Task: estimate the GGA-PBE result for tetragonal La2TiRuO6 in #123.
Answer: volume 12 Å³ per atom

Q: What does GGA-PBEsol give for rhombohedral LuCrO3 in #167?
A: The theoretical band gap is 1.5 eV.

Q: What does PBEsol+D3 give for rhombohedral SnSi6C7 in #160 (-1.5% [0001] uniaxial strain)?
A: The theoretical smallest direct gap is 2.103 eV.

Task: estimate the GGA-PBE result for hexagonal PdNiAs in #189 (+3.6% [11-20] uniaxial strain).
Answer: density of states within about 0.2 eV of the Fermi level 0.673 states/eV per atom, energy relative to the unstrained cell 4.497 meV/atom and uniaxial stress, positive in tension 2.849 GPa

Q: What does GGA-PBE give for tetragonal Lu4Ho8Co3Pb2 in #139?
A: The lattice constant a is 9.649 Å and the lattice constant c is 9.562 Å.

Q: What does r²SCAN give for cubic ordered Cd0.75Zn0.25S in #215 (in the unit cell of Cd3ZnSe4)?
A: The bulk modulus is 34 GPa.

Q: What does PBE+rVV10L give for trigonal ordered PbSe0.5Te0.5 in #156?
A: The theoretical smallest direct gap is 0.971 eV.
In experiments on PbSe0.5Te0.5 (alloy, Fm-3m), the band gap is 0.3 eV (300 K, optical gap).

Q: What does RPBE+D3 give for monoclinic ordered Ga1.5Al0.5Se3 in #8?
A: The electron effective mass is 0.19 electron masses.

Q: What does GFN1-xTB (tight binding) give for anti-rutile Ti2N ((001) in-plane biaxial strain of +0.5%)?
A: The volume is 12 Å³ per atom.
As measured, unstrained Ti2N (P42/mnm) has a volume of 12.37 Å³/atom (diffraction).

Task: estimate the DFT-LDA result for rhombohedral Ba3Au2 in #148 (biaxially strained by +2% in the (0001) plane, cell otherwise fixed).
Answer: density of states within about 0.4 eV of the Fermi level 0.845 states/eV per atom

Task: estimate the HSE result for TiZr2Se6 in Immm.
Answer: theoretical band gap 0.0 eV

Q: What does MACE-MPA-0 (machine-learned potential) give for orthorhombic SnGe2SiO8 in #47 ((001) in-plane biaxial strain of +0.75%)?
A: The volume is 10 Å³ per atom.

Q: What does GGA-PBE give for cubic SrTiO3?
A: The lattice constant a is 3.941 Å, the density is 4.977 g/cm³, the mean distance to the nearest neighbour is 2.134 Å, the shortest distance from Ti to its first shell of neighbours is 1.971 Å and the longest distance from Ti to its first shell of neighbours is 1.971 Å.
Experiment gives it a = 3.9 Å (cubic) and a density of 5.13 g/cm³ (specific gravity).

Task: estimate the B3LYP result for SiGeO4 in P21.
Answer: theoretical band gap 6.7 eV

Task: estimate the GGA-PBE result for rhombohedral PbSiO3 in #155.
Answer: volume 12 Å³ per atom
In the lab, PbSiO3 (P2/c) shows a volume of 14.79 Å³/atom (diffraction).

Task: estimate the GGA-PBE result for cubic BaEu3O4 in #221.
Answer: magnetic moment 2.6 μB per atom

Task: estimate the GGA-PBEsol result for WP2 in C2/m (+1.6% uniaxial strain along [010]).
Answer: lattice constant a 8.457 Å, lattice constant b 3.201 Å, lattice constant c 7.424 Å, density 9.310 g/cm³, mean distance to the nearest neighbour 2.384 Å and shortest distance from P to its first shell of neighbours 2.195 Å
As measured, WP2 (alpha, monoclinic OsGe2-type, C2/m) has a = 8.49, b = 3.162, c = 7.456 Å (single crystal, single-crystal X-ray diffraction, on the paper's own axes). As measured, unstrained WP2 (α, C2/m) has a density of 9.3 g/cm³.

Q: What does vdW-DF-C09 give for trigonal ordered GaTe0.125Se0.875 in #156?
A: The electron effective mass is 0.09 electron masses.

Q: What does GGA-PBEsol give for SnCu in R-3m (on the lattice of AlCu)?
A: The mean distance to the nearest neighbour is 2.581 Å and the mean distance from the Sn site to its 12 nearest neighbours is 2.665 Å.

Task: estimate the GGA-PBE result for a freestanding sheet of ordered PbS0.5Se0.5 (uniaxial strain of +1% in the sheet plane, transverse to the shortest primitive vector).
Answer: lattice constant a 4.311 Å, lattice constant b 4.418 Å, mean distance to the nearest neighbour 2.760 Å, height between the outermost atoms 2.809 Å, shortest distance from S to its first shell of neighbours 2.701 Å and longest distance from S to its first shell of neighbours 3.290 Å

Task: estimate the GGA-PBE result for tetragonal CuGaS2 in #123.
Answer: density of states within about 0.2 eV of the Fermi level 0.373 states/eV per atom and mean Fermi velocity 7.019 10⁵ m/s

Task: estimate the LAK result for face-centered cubic Au.
Answer: bulk modulus 100 GPa
Measurements on it find a bulk modulus of 173 GPa (fcc).

Task: estimate the PET-MAD-S 1.6 (machine-learned potential) result for orthorhombic HfSnO4 in #65 (+2% [100] uniaxial strain).
Answer: volume 12 Å³ per atom

Q: What does MACE-MPA-0 (machine-learned potential) give for WMo2CrN4 in P3m1 (-0.5% biaxial strain in the (0001) plane)?
A: The volume is 10 Å³ per atom.